Calculated properties

[HSE06@PBE] Cs2NaBr3(11-20) (#164), 4.7 Å film: calculated band gap Eg = 5.2 eV
[GGA-PBEsol] marcasite-type OsSb2: calculated band gap Eg = 0.3 eV [experiment: band gap 0.2 eV]
[LDA] TiGe2O6(001) (#5), 17.3 Å film: calculated band gap Eg = 3.8 eV
[HSE06] Si3GeAs4O2 (#1): calculated band gap Eg = 1.4 eV
[r²SCAN] SnIn(010) (#12), 8.4 Å film: calculated band gap Eg = 0.0 eV [experiment: bulk SnIn (phase not stated): band gap 0 eV (a metal, no gap)]
[GGA-PBE] CaF2-type CoSi2: calculated band gap Eg = 0.0 eV
[r²SCAN] HfZrCo2Ni2Si4 (#12): calculated band gap Eg = 0.0 eV
[r²SCANh] Cs2SnI6 (#225): calculated band gap Eg = 0.8 eV
[GGA-PBEsol] stannite Cu2CdGeSe4(100), 8.6 Å film: calculated band gap Eg = 0.7 eV [experiment: bulk Cu2CdGeSe4 (α, stannite type, I-42m): band gap 1.29 eV]
[rVV10] TaNb3S8 (#164): calculated band gap Eg = 0.0 eV
[GGA-PBE] CdZn3O4 (P3m1), (11-20) surface, 6.7 Å film: calculated band gap Eg = 1.1 eV [experiment: CdZn3O4 (alloy, P63mc): band gap 2.46 eV (film, near-band-edge luminescence)]
[GGA-PBEsol] Mg2CdZnO4 (#166): calculated band gap Eg = 1.8 eV
[HSE06] NaCl-type TlI(001), 3.6 Å film: calculated band gap Eg = 3.5 eV [experiment: bulk TlI (Cmcm): band gap 2.8 eV]
[PW91] MoGeSi (Cmcm): calculated band gap Eg = 0.0 eV
[r²SCAN+rVV10] InCu2Sb (P-6m2): calculated band gap Eg = 0.0 eV
[PBE0@PBE] monoclinic ZrO2(001), 8.0 Å film: calculated band gap Eg = 6.6 eV [experiment: bulk ZrO2 (P21/c): band gap 5.5 eV]
[PBE+D3] AlInGa4N6 (Cm): calculated band gap Eg = 1.6 eV
[rSCAN] Pt2Si3(0001) (#194), 18.2 Å film: calculated band gap Eg = 0.0 eV
[HSE06] chalcopyrite CuInTe2(110), 8.7 Å film: calculated band gap Eg = 1.5 eV [experiment: bulk CuInTe2 (I-42d): band gap 1.0 eV]
[GGA-PBE] InAlO3 (#12): calculated band gap Eg = 2.4 eV
[optB88-vdW] ZrSnS4 (P2/m), sheet, 2 layers (remark: doubtful: the gap is so narrow that the bands may be crossed or inverted): calculated band gap Eg = 0.1 eV
[r²SCAN] InGaSe2 (#8), isolated sheet, 1 layer: calculated band gap Eg = 2.0 eV
[PBE0+D3(BJ)] cubic LaAlO3: calculated band gap Eg = 5.6 eV [experiment: LaAlO3 (perovskite): band gap 5.6 eV (d-state bandgap)]
[GGA-PBEsol] PbSnSTe(11-20) (#160), 8.6 Å film: calculated band gap Eg = 0.8 eV